| formula | symmetry | system | method | remark | magnetic moment [μB/atom] | experiment |
|---|---|---|---|---|---|---|
| Ba2OsInO6 | Fm-3m, No. 225 | - | PBEsol+SOC | not the ground state | 0.27 | - |
| BaFeO3 | Pm-3m, No. 221 | under biaxial strain of -1.5% in the (001) plane | DFT-r2SCAN | - | 0.80 | unstrained BaFeO3 (cubic perovskite, Pm-3m): saturation moment per atom = 0.7 μB (powder, in a saturating field, magnetisation) |
| EuFeGe3 | I4mm, No. 107 | - | DFT-r2SCAN | - | 1.63 | - |
| WRuCoPt | Pmmm, No. 47 | - | r2SCAN+rVV10 | - | 0.31 | - |
| Mn2CoGa | F-43m | +1.6% biaxial strain in the (111) plane | WC | - | 1.78 | unstrained Mn2CoGa (F-43m): saturation moment per atom = 0.5125 μB (polycrystal, 5 K, SQUID VSM magnetisation) |
| NiPt5Fe2 | I4/mmm, No. 139 | - | LDA+SOC | - | 1.06 | - |
| RhNiAg4 | Pmmm, No. 47 | - | N12 | - | 0.08 | - |
| antiperovskite tetracobalt nitride | - | +2.4% biaxial strain in (001), no Poisson relaxation | DFT (LDA) | - | 1.23 | - |
| MnCoF6 | R-3, No. 148 | - | DFT-r2SCAN | not the ground state | 0.75 | - |
| Ti3Mn2Fe | P4/mmm | +3% biaxial strain in the (001) plane, other dimensions held | LDA (VWN) | - | 0.17 | - |
| Co3CuAl2 | P4mm, No. 99 | +3% biaxial strain in (001), no Poisson relaxation | DFT (LDA) | - | 0.40 | - |
| ScNb2Mn3 | P4/mmm, No. 123 | under an applied pressure of 4 GPa | DFT (LDA) | doubtful: the result may owe much to the strain of another method's geometry | 0.28 | - |
| MnIn | P6/mmm, No. 191 | - | LAK | - | 1.83 | - |
| CoPd3Ni4 | P4/mmm, No. 123 | - | DFT-r2SCAN | - | 0.77 | - |
| Fe4GaZn | P-1, No. 2 | - | DFT-PBEsol | - | 1.46 | - |
| Co3Ag2Cu | C2/m | on the lattice of Co3Ag2Al | DFT-PBEsol | - | 0.84 | - |
| V3MoSe2Te6 | P3m1, No. 156 | - | DFT (LDA) | - | 0.13 | - |
| Gd3Rb2TlS6 | C2/m, No. 12 | - | DFT-HSE06 | - | 1.75 | - |
| 1T-VSe2 | P-3m1 | - | HSE12s | - | 0.46 | - |
| CrCoNi2 | P4/mmm, No. 123 | - | DFT-PBEsol | doubtful | 0.28 | - |
| CrPt5 | P4/mmm | - | DFT-PBEsol | - | 0.07 | - |
| NbFe4Au | F-43m, No. 216 | - | r2SCAN+rVV10 | - | 1.42 | - |
| FeC2N2S2 | C2/m, No. 12 | +1.5% strain along [100], no Poisson relaxation | BEEF-vdW | not the ground state | 0.57 | - |
| vanadium(III) oxychloride | Pmmn, No. 59 | - | r2SCAN+D3(BJ) | - | 0.67 | - |
| Cr2WRh9 | P-3m1, No. 164 | - | HISS | doubtful: the cell isn't fully relaxed | 0.42 | - |
| V2Zn3 | P-1, No. 2 | - | DFT-PBEsol | - | 0.10 | - |
| copper chromium diselenide | R3m, No. 160 | - | DFT-PBEsol | - | 0.75 | - |
| VRuF6 | R-3, No. 148 | - | r2SCAN+rVV10 | - | 0.12 | - |
| CoPt | P4/nmm, No. 129 | fixed RuPt cell | LDA+SOC | - | 1.01 | unstrained CoPt (tetragonal, P4/mmm): saturation moment per atom = 1.18 μB |
| MoFe2AlN | P4/mmm, No. 123 | - | DFT (LDA) | - | 0.74 | - |
| CoIn | Pm-3m, No. 221 | - | r2SCAN+SOC | - | 0.39 | - |
| Fe2Ga2S5 | P-3m1 | +1.2% uniaxial strain along [11-20] | DFT-r2SCAN | not the ground state | 0.89 | - |